We ran rSCAN on half-Heusler zirconium nickel stannide (space group F4̄3m) and found that its calculated largest gap near E_F is 0.590 eV and its calculated highest occupied to lowest unoccupied eigenvalue gap is 0.590 eV. In the lab, it shows a band gap of 0.46 eV (activation of high-temperature resistivity).
When In₄Te₂SeS (space group Cm) is calculated with DFT (LDA) (remark: doubtful: the gap is so narrow that the bands may be crossed or inverted), the calculated band gap E_g is 0.1 eV.
We ran DFT-HSE06 on a (100)-oriented film of LaCoSi (about 8 Å thick (on the ordered crystal's own axes), with Ga for the outermost Si) and found that its calculated band gap E_g is 0.0 eV.
We ran optB88-vdW on a free-standing 2D crystal of 1T-PtSSe (3 layers) and found that its cleaving energy is 0.5 J/m^2.
We ran PBE+D3 on SnSi3O8 (space group P2) and found that its calculated band gap E_g is 3.2 eV.
We ran DFT (LDA) on cadmium on the aluminum site (Cd(Al)) in a sheet of AlCl₃ (aluminum trichloride) (1 in 8) (remark: doubtful: it includes the strain energy of another functional's geometry) and found that its substitution energy E_sub is 4.3 eV.
When Ti₄CN₃ (space group Pm3̄m) is calculated with GFN1-xTB (tight binding), the elastic Debye temperature θ_D is 735.2 K.
When Mg₂CdS₃ (space group Cmc2₁) is calculated with DFT-PBEsol, the static relative permittivity is 7.
When a (112̄0)-oriented surface of Al₂NP (space group P3m1) (5.2 Å film) is calculated with DFT-PBE, the valence band maximum below the vacuum level is 5.4 eV.
When the (010) surface of Nb3V2N5 (space group Amm2) (21.4 Å film) is calculated with DFT-PBEsol, the surface energy γ is 3.4 J/m^2.
We ran DFT-HSE06 on the (11-20) surface of SnSi2 (space group P3m1) (8.3 Å film, hydrogen-capped) and found that its calculated minimum vertical band gap is 1.822 eV.
When a neutral Ga vacancy in InGaAl2P4 (space group P3m1) (32-atom cell) is calculated with DFT-PBEsol (remark: doubtful: the moment doesn't fit the electron count, so bands are partly filled on this k-mesh), the total spin magnetic moment of the cell is 1.103 μ_B and the highest spin moment of any atom is 0.208 μ_B.